Calculated properties

## hexagonal B2Co3Y in No. 191
r2SCAN results
average volume per atom: 10.8 Å³/atom
measured: volume = 11.01 Å³/atom (diffraction)

## YPSe4 in P-1, (011) surface
r2SCAN+rVV10 results
surface energy γ: 0.24 J/m^2